## cuprite (Cu2O), neutral Cu vacancy, 24-atom supercell
GGA-PBE results
avg. 1NN radial relaxation around the defect (+ outward, − inward): -0.081 Å
greatest distance moved by any host atom: 0.081 Å

## Al6As5P (space group No. 6)
HSE03 results
computed widest gap in the density of states around E_F: 1.850 eV
computed E_gap (HOMO-LUMO): 1.850 eV

## Co3Mn3Pt2 (space group No. 99), Au-for-Pt substitution (next to 8 Co and 4 Mn), 12.5% Au-doped
GGA-PBE results
remark: not the ground state
unit cell dimension a: 3.790 Å
lattice parameter c: 7.485 Å
average distance from the dopant site to its 12 nearest neighbors: 2.659 Å
relative variation of the volume per atom: 0.548 %

## Ge2N2O (space group No. 36)
GGA-PBEsol results
unit cell dimension a: 9.343 Å
unit-cell edge length b: 5.784 Å
lattice parameter c: 5.128 Å
lab value: a = 9.312, b = 5.755, c = 5.105 Å (time-of-flight neutron diffraction, on the paper's own axes)

## hcp Al, (11-20) slab, d_slab = 9.9 Å
PET-OMat-S (machine-learned potential) results
surface energy: 0.9 J/m2
lab value: Al (phase not stated): mean surface energy 1.08 J/m² (at melting point)

## CdMg2O4Zn (space group No. 65), F-for-O substitution (next to 2 Cd, 2 Mg and 2 Zn), doped with 12.5% fluorine and biaxially strained by -2% in the (110) plane
GGA-PBEsol results
computed E_gap (HOMO-LUMO): 0.000 eV

## In2PSb (space group No. 166), (11-20) slab, d_slab = 3.9 Å
GGA-PBEsol results
computed E_gap: 0.0 eV

## MgHgSe2 (space group R3m), (11-20) surface, 6.4 Å film
HSE06@PBE results
computed minimum direct band gap: 2.227 eV